Compound & Symmetry & Functional & Volume [Å³ per atom] & measured \\
\hline
tetragonal CuVF$_{4}$ & I4$_{1}$md & r²SCAN+rVV10 & 12 & - \\
Hf2Se & P63/mmc & DFT-r2SCAN & 21 & - \\
tetragonal CaNi$_{2}$Si$_{2}$ & P4/nmm & DFT-r2SCAN & 15 & - \\
TiRh3H & Pm-3m & DFT-r2SCAN & 12 & - \\
tetragonal FeSbO$_{4}$ & I4$_{1}$md & DFT-r2SCAN & 11 & - \\
monoclinic KNb$_{3}$O$_{8}$ & P2$_{1}$/m & r²SCAN+rVV10 & 15 & KNb3O8 (Cmcm): volume = 14.91 Å³/atom (diffraction) \\
Ba2MgCd3Bi4 & P-4m2 & r²SCAN+rVV10 & 32 & - \\
tetragonal BeB$_{2}$O$_{4}$ & I-42d & DFT-r2SCAN & 7 & - \\